{"compound": "Ni3AuIn2", "space_group": "P-3m1", "method": "DFT-PBE", "cell length a [Å]": 4.402, "c-axis lattice parameter [Å]": 5.405, "crystal density [g cm⁻³]": 11.03, "⟨dNN⟩ [Å]": 2.655}
{"compound": "Sn4GeSeTe4", "space_group": "R3m", "system": "ε_biax = +1.2% in the (0001) plane", "method": "DFT-PBEsol", "calculated electronic band gap [eV]": 0.1}
{"compound": "Cr3Ge", "space_group": "Pm-3m", "method": "DFT-PBEsol", "volume [A^3/atom]": 12}
{"compound": "W2MoO9", "space_group": "Cmmm", "system": "uniaxially strained by +2% along [100], zero transverse strain", "method": "DFT-PBE", "uniaxial stress (tension positive) [GPa]": 6.966}
{"compound": "Ta2NbSi6", "space_group": "C222", "system": "lattice parameters set to Ta2NbGe6 values", "method": "DFT-PBEsol", "N(E) within ~0.2 eV of EF [states/eV per atom]": 0.395}
{"compound": "NaNO3", "space_group": "R3m", "system": "lattice parameters set to AgNO3 values", "method": "HSE06@PBE", "calculated electronic band gap [eV]": 4.7}
{"compound": "Sc2ZnSnO6", "space_group": "P-6m2", "method": "rigid-ion Morse (force field)", "volume [A^3/atom]": 12}
{"compound": "δ-Ni5Ga3", "system": "uniaxial strain ε = +1% along [100]", "method": "PET-OMat-S (machine-learned potential)", "ΔE vs. the undeformed cell [meV atom⁻¹]": 0.336, "uniaxial stress (tension positive) [GPa]": 0.902}
{"compound": "InGaSbAs", "space_group": "R3m", "method": "DFT-PBE", "formation energy [eV/atom]": -0.2}
{"compound": "InGa2AlO6", "space_group": "Cm", "system": "uniaxially strained by +3% along [010], zero transverse strain", "method": "HSE06@PBE", "calculated electronic band gap [eV]": 3.8}
{"compound": "CuPt-ordered InGaSb2", "method": "r2SCAN+D3(BJ)", "remark": "doubtful", "Voigt–Reuss–Hill shear modulus [GPa]": 26.55, "E_VRH [GPa]": 67.53, "Poisson's ratio from the Hill-averaged bulk and shear moduli": 0.272, "empirical-model Hv [GPa]": 4.010, "speed of sound (longitudinal, polycrystalline) [km/s]": 3.875, "polycrystalline transverse sound velocity [km/s]": 2.170}
{"compound": "BiTeCl", "space_group": "P6_3mc", "system": "uniaxial strain ε = +1.5% along [0001]", "expt.": "unstrained BiTeCl (polar hexagonal layered, P63mc): band gap = 0.7 eV (optical spectroscopy)", "method": "r2SCAN+D3(BJ)", "calculated electronic band gap [eV]": 1.6}
{"compound": "YSc2In2N5", "space_group": "R3m", "system": "uniaxial strain ε = +0.75% along [11-20]", "method": "DFT-PBEsol", "c-axis lattice parameter [Å]": 39.36, "crystal density [g cm⁻³]": 6.409, "⟨dNN⟩ [Å]": 2.282, "min. Sc–1NN distance [Å]": 2.245, "d_max from Sc to its first coordination shell [Å]": 2.312, "avg. transverse strain εT [%]": -0.178}
{"compound": "GeSiN2O", "space_group": "P2_1", "system": "+3% (100) biaxial strain, out-of-plane dimension fixed", "method": "DFT-PBE", "electron effective mass [m0]": 0.39}
{"compound": "NbWO5", "space_group": "I4mm", "method": "DFT-PBE", "crystal density [g cm⁻³]": 4.528, "⟨dNN⟩ [Å]": 1.886, "cell length a [Å]": 5.282, "c-axis lattice parameter [Å]": 9.379, "average Nb-site bond length (5 nearest neighbors) [Å]": 1.944}
{"compound": "Na4Mg2SeS3", "space_group": "Fmm2", "system": "uniaxial strain ε = +4.5% along [010]", "method": "PET-OMat-S (machine-learned potential)", "volume [A^3/atom]": 27}
{"compound": "WHfCAl", "space_group": "R3m", "system": "on the lattice of WTiCAl", "method": "optB86b-vdW", "N(E) within ~0.2 eV of EF [states/eV per atom]": 0.476, "mean Fermi speed [10⁵ m/s]": 3.885}
{"compound": "TiTaSiGe", "space_group": "Pmmm", "method": "DFT-PBE", "volume [A^3/atom]": 16}
{"compound": "6H-SiC", "system": "initialized in the P63mc phase", "expt.": "SiC (3C, F-43m): smallest direct gap = 6.0 eV (298 K)", "method": "DFT-HSE06", "calculated smallest valence-to-conduction band gap at the same k-point [eV]": 4.147}
{"compound": "Pd2GeSi", "space_group": "P4mm", "system": "sheared by +1.5% between the [110] and [001] axes", "method": "DFT-r2SCAN", "calculated electronic band gap [eV]": 0.0}
{"compound": "Ti3TaO8", "space_group": "P2/m", "method": "DFT (LDA)", "remark": "doubtful: it includes the strain energy of another functional's geometry", "formation energy [eV/atom]": -3.3}
{"compound": "CaMnPb2", "space_group": "I4/mmm", "method": "PET-OMat-S (machine-learned potential)", "remark": "not the ground state", "c44 [GPa]": 1.88, "Poisson's ratio from the Hill-averaged bulk and shear moduli": 0.385}
{"compound": "CdMnTe2", "space_group": "Cm", "system": "uniaxial strain ε = +2.4% along [010]", "method": "DFT-PBEsol", "net spin moment [Bohr magnetons per atom]": 0.0}
{"compound": "MnPS3", "system": "sheet, +1.5% biaxial strain in its plane", "method": "DFT-r2SCAN", "ionization energy [eV]": 5.8}
{"compound": "B2PAs", "space_group": "Pm", "method": "DFT-PBEsol", "volume [A^3/atom]": 13}
{"compound": "AlPS4", "space_group": "I222", "system": "+0.8% biaxial strain in the (001) plane", "expt.": "unstrained AlPS4 (P222): volume = 23.99 Å³/atom (diffraction)", "method": "MACE-MPA-0+D3(BJ) (machine-learned potential)", "remark": "doubtful: it relaxed to a cell whose proportions differ from the given one's by over 8%", "volume [A^3/atom]": 24}
{"compound": "WSeTe", "system": "atomically thin sheet", "method": "PET-OMat-S (machine-learned potential)", "remark": "without LO-TO splitting", "highest optical phonon frequency at Γ [cm⁻¹]": 276}
{"compound": "hexagonal diamond Si", "space_group": "P63/mmc", "system": "+2.4% uniaxial strain along [1-100], other dimensions held", "method": "DFT-PBEsol", "lowest zone-center optical phonon frequency (negative if imaginary) [cm⁻¹]": 95.03}
{"compound": "K2HgSiSe4", "space_group": "I-4", "method": "HSE06@PBE", "calculated smallest valence-to-conduction band gap at the same k-point [eV]": 2.263}
{"compound": "MnB12C2", "space_group": "Imma", "method": "DFT-PBE", "cell length a [Å]": 5.614, "cell length b [Å]": 9.805, "c-axis lattice parameter [Å]": 7.924}
{"compound": "LiC", "space_group": "Immm", "system": "+4.5% (001) biaxial strain, out-of-plane dimension fixed", "method": "PBE+D3(BJ)", "calculated electronic band gap [eV]": 3.3}
{"compound": "InSb", "space_group": "Pmmn", "system": "-0.5% biaxial strain in the (100) plane", "expt.": "unstrained InSb (F-43m): volume = 33.85 Å³/atom (diffraction)", "method": "MACE-MPA-0 (machine-learned potential)", "volume [A^3/atom]": 28}